Computed values

| formula | symmetry | case | functional | result | measured |
|---|---|---|---|---|---|
| ScIn3O6 | R3, rhombohedral | [11-20] axis strained uniaxially by -2% | LDA | a-axis length 5.425 angstrom; c-axis length 14.46 angstrom; ρ_calc 6.660 g/cm^3; average nearest-neighbor distance 2.076 angstrom; minimum first-shell distance around O 2.035 angstrom; longest O bond length in the first coordination shell 2.267 angstrom | - |
| WMo2N3 | P63/mmc | at 7.5 GPa | r2SCAN | a-axis length 2.829 angstrom; c-axis length 17.06 angstrom; ρ_calc 11.73 g/cm^3; average nearest-neighbor distance 2.159 angstrom; minimum first-shell distance around N 2.159 angstrom; longest N bond length in the first coordination shell 2.180 angstrom | - |
| YInN2 | C2/m | -1% uniaxial strain along [100] | PBEsol | a-axis length 17.27 angstrom; b 3.383 angstrom; c-axis length 5.812 angstrom; ρ_calc 7.163 g/cm^3; average nearest-neighbor distance 2.344 angstrom; minimum first-shell distance around Y 2.339 angstrom | - |
| AgCuAs2S2 | Pmn21 | -1% uniaxial strain along [100] | PBEsol | a-axis length 3.771 angstrom; b 11.70 angstrom; c-axis length 5.625 angstrom; ρ_calc 5.157 g/cm^3; average nearest-neighbor distance 2.300 angstrom; minimum first-shell distance around Ag 2.465 angstrom | - |
| BaSr2Sn3O9 | P4/mmm, tetragonal | ε_biax = -1.5% in the (001) plane | PBEsol | a-axis length 4.023 angstrom; c-axis length 12.36 angstrom; ρ_calc 6.748 g/cm^3; average nearest-neighbor distance 2.188 angstrom; minimum first-shell distance around Sn 2.012 angstrom; longest Sn bond length in the first coordination shell 2.090 angstrom | - |
| Hf2TaC2N | P-3m1, trigonal | - | PBEsol | a-axis length 3.198 angstrom; c-axis length 7.787 angstrom; ρ_calc 13.87 g/cm^3; average nearest-neighbor distance 2.248 angstrom | - |
| TaVMoO8 | Cm | - | r2SCAN | a-axis length 19.86 angstrom; b 3.735 angstrom; c-axis length 3.957 angstrom; ρ_calc 5.157 g/cm^3; average nearest-neighbor distance 1.780 angstrom; β (conventional cell) 90.36 ° | - |
| Eu2FeAlF9 | P21 | - | PBE+U | a-axis length 5.714 angstrom; b 7.488 angstrom; c-axis length 8.637 angstrom; β (conventional cell) 92.40 ° | - |
| BaCaSb4O12 | P-31m | -0.8% biaxial strain in the (0001) plane | PBEsol | a-axis length 5.262 angstrom; c-axis length 10.90 angstrom; ρ_calc 5.442 g/cm^3; average nearest-neighbor distance 2.060 angstrom; minimum first-shell distance around Sb 1.995 angstrom; longest Sb bond length in the first coordination shell 2.008 angstrom | - |
| Ba2PrSbO6 | Fm-3m, cubic | - | PBEsol | a-axis length 8.550 angstrom; ρ_calc 6.729 g/cm^3; average nearest-neighbor distance 2.241 angstrom; minimum first-shell distance around Sb 2.013 angstrom; longest Sb bond length in the first coordination shell 2.013 angstrom | a = 8.572 Å, density 6.676 g/cm³ |
| LiNbO3 | C2/m | -1.6% uniaxial strain along [100] | PBEsol | a-axis length 4.940 angstrom; b 9.679 angstrom; c-axis length 5.033 angstrom; ρ_calc 4.169 g/cm^3; average nearest-neighbor distance 1.965 angstrom; minimum first-shell distance around Li 2.049 angstrom | unstrained LiNbO3 (trigonal 3m, R3c): density 4.64 g/cm³ (single crystal) |
| CsMnP | P4/nmm, tetragonal | collinear AFM, moments changing sign from one (001) plane to the next | PBEsol | a-axis length 3.807 angstrom; c-axis length 12.12 angstrom; ρ_calc 4.136 g/cm^3; average nearest-neighbor distance 2.645 angstrom | CsMnP (P4/nmm): a = 4.28 Å (powder, 5 K, neutron diffraction) |